Computed values

Compound	Symmetry	Theory	Bulk modulus [GPa]	experiment
TaNb3Se8	R-3m	rVV10	40	-
In4Sn2SeS	I-4	PBEsol	41	-
V4NbB4	I4/m	PET-OMat-S (machine-learned potential)	192	-
Cu6SnGe	P-6m2	SevenNet-0 (machine-learned potential)	116	-
PbB2HfS6	R-3	PBEsol	59	-
Rh2ZnGe	P4/mmm	PET-MAD-S 1.6 (machine-learned potential)	168	-
PbMnF6	R-3m	PBEsol	66	-
Mg2PtPd	I4/mmm	PBEsol	121	-
Ag2Al2Se3S	C2	LDA	53	-
InGaAl2Sb4	P-42m	PET-OMat-S+D3(BJ) (machine-learned potential)	48	-
Pb2Sn4Se5Te	P3m1	MACE-MPA-0 (machine-learned potential)	42	-
CaZrP2O8	C2/m	PBEsol	67	-
Ca2NiPt3	R-3m	PBEsol	141	-
Hf5Au	P4/mmm	vdW-DF3-opt1	122	-
Ru2Ni	C2/c	PBEsol	311	-
Zn2ScSn	P4/mmm	PET-OMat-S (machine-learned potential)	65	-
Ta2HfAsP2	Amm2	PBEsol	181	-
Ca2LaBiO6	R-3	HISS	125	-
Ni2CoIn3	Cmmm	MACE-MPA-0 (machine-learned potential)	90	-
ZrRu2Si2	I4/mmm	PET-OMat-S (machine-learned potential)	186	-
calcium pyroantimonate (Ca2Sb2O7)	P-1	PBEsol	81	Ca2Sb2O7 (Imma): bulk modulus = 154.6 GPa (295 K, high-pressure X-ray diffraction to 9.23 GPa)
Cu2MgSiS4	I-42m	r2SCAN	82	-
HgZn3S2Se2	Pm	PBEsol	66	-
TaZnGaSi	I-4m2	PBEsol	151	-